Simulation summary

When NaLiCa2Mn2V4(PO4)6 (space group C2/m, No. 12) is calculated with r2SCAN+U, the net magnetic moment is 0.00 μB/atom.
Experimentally, AgCrSe2 (R3m) has a saturation moment per atom of 0.7 μB (hexagonal delafossite-type, polar R3m, single crystal, in a saturating field, pulsed-field magnetization). When AgCrSe2 (silver chromium diselenide) (space group R3m, No. 160) is calculated with r2SCAN+rVV10, the net magnetic moment is 0.00 μB/atom.
We ran r2SCAN+U+rVV10 on Ni(NO3)2 (space group P3221) and found that its net magnetic moment is 0.00 μB/atom.
When Ti4C3As2 (space group R-3m, No. 166) is calculated with DFT (r2SCAN), the net magnetic moment is 0.00 μB/atom.
When RbAu(OH)4 (space group Amm2, No. 38) is calculated with DFT (r2SCAN), the net magnetic moment is 0.00 μB/atom.
We ran DFT (r2SCAN) on K4V2O7 (space group P212121) and found that its net magnetic moment is 0.00 μB/atom.
We ran DFT (r2SCAN) on Ti3Zn2O (space group P4_132, No. 213) (remark: the magnetic order is undecided) and found that its net magnetic moment is 0.26 μB/atom.
When hexagonal Bi2Ge2Te5 (space group P-3m1) is calculated with r2SCAN+rVV10, the net magnetic moment is 0.00 μB/atom.